First-principles data

Ba9Ge4O (No. 87), ε_[001] = +0.5%, uniaxial / HSE / lattice constant a 13.49 Å / c-axis lattice parameter 5.610 Å / density ρ 5.021 g/cm^3 / average nearest-neighbor distance 3.066 Å / min. O–1NN distance 2.713 Å / maximum first-shell bond length around oxygen 2.805 Å
HfMn2As2 (No. 139), -0.5% isotropic strain within the (110) plane / r²SCAN / lattice constant a 3.994 Å / c-axis lattice parameter 9.208 Å / density ρ 9.907 g/cm^3 / average nearest-neighbor distance 2.426 Å / min. Hf–1NN distance 3.048 Å / maximum first-shell bond length around hafnium 3.383 Å
IrCo2Ni2 (No. 85) / r²SCAN / lattice constant a 5.633 Å / c-axis lattice parameter 7.283 Å / density ρ 12.29 g/cm^3 / average nearest-neighbor distance 2.474 Å
Y7Ni2TeSe (No. 44), ε_[001] = -0.5%, uniaxial / r²SCAN / lattice constant a 3.865 Å / unit-cell parameter b 15.39 Å / c-axis lattice parameter 9.462 Å / density ρ 5.585 g/cm^3 / average nearest-neighbor distance 2.898 Å / min. Se–1NN distance 3.015 Å
Cd6ZnTe7 (No. 160) / r²SCAN / lattice constant a 4.593 Å / c-axis lattice parameter 78.99 Å / density ρ 5.636 g/cm^3 / average nearest-neighbor distance 2.799 Å
Cd3ZnS3Te (No. 156), at p = 2 GPa / HSE / lattice constant a 4.135 Å / c-axis lattice parameter 13.72 Å / density ρ 5.121 g/cm^3 / average nearest-neighbor distance 2.489 Å / min. Cd–1NN distance 2.503 Å / maximum first-shell bond length around cadmium 2.783 Å
Ba2SrScO6 (No. 225), at p = 2 GPa / r²SCAN / lattice constant a 8.715 Å / density ρ 5.050 g/cm^3 / average nearest-neighbor distance 2.277 Å / min. Sc–1NN distance 2.040 Å / maximum first-shell bond length around scandium 2.040 Å / volume strain ε_V -2.474 %
CsSn2Br5 (I4/mcm), -1.5% uniaxial strain along [110] / r²SCAN / lattice constant a 8.507 Å / c-axis lattice parameter 15.74 Å / density ρ 4.490 g/cm^3 / average nearest-neighbor distance 2.902 Å / min. Br–1NN distance 2.730 Å / maximum first-shell bond length around bromine 3.134 Å; vs experiment: unstrained CsSn2Br5 (I4/mcm): a = 8.483, c = 15.28 Å (diffraction)
Ge5Si10C (No. 156), -1% isotropic strain within the (0001) plane / r²SCAN / lattice constant a 3.765 Å / c-axis lattice parameter 25.25 Å / density ρ 3.513 g/cm^3 / average nearest-neighbor distance 2.280 Å / min. Si–1NN distance 1.925 Å / maximum first-shell bond length around silicon 2.417 Å
In6GaAsP2Sb4 (No. 8) / r²SCAN / lattice constant a 19.23 Å / unit-cell parameter b 4.417 Å / c-axis lattice parameter 10.77 Å / density ρ 5.405 g/cm^3 / average nearest-neighbor distance 2.632 Å / interaxial angle β in the conventional cell 111.8 °
Cs4Au2AsP (No. 38), ε_[100] = -1.6%, uniaxial / HSE / lattice constant a 6.721 Å / unit-cell parameter b 11.07 Å / c-axis lattice parameter 7.836 Å / density ρ 5.874 g/cm^3 / average nearest-neighbor distance 3.058 Å / min. As–1NN distance 2.512 Å
KCd2Hg2As3 (No. 166) / r²SCAN / lattice constant a 4.513 Å / c-axis lattice parameter 36.77 Å / density ρ 6.836 g/cm^3 / average nearest-neighbor distance 2.776 Å
Sc4Pt2PdNi (No. 166), at p = 8 GPa / r²SCAN / lattice constant a 4.530 Å / c-axis lattice parameter 22.18 Å / density ρ 9.291 g/cm^3 / average nearest-neighbor distance 2.731 Å
Sc6MoO12 (No. 148) / HSE / lattice constant a 9.216 Å / c-axis lattice parameter 8.715 Å / density ρ 4.333 g/cm^3 / average nearest-neighbor distance 1.985 Å
AgCd2GaO4 (No. 42) / r²SCAN / lattice constant a 7.345 Å / unit-cell parameter b 7.345 Å / c-axis lattice parameter 8.874 Å / density ρ 6.471 g/cm^3 / average nearest-neighbor distance 2.007 Å
Ba2CoAgN (No. 123) / r²SCAN / lattice constant a 5.799 Å / c-axis lattice parameter 3.526 Å / density ρ 6.378 g/cm^3 / average nearest-neighbor distance 2.544 Å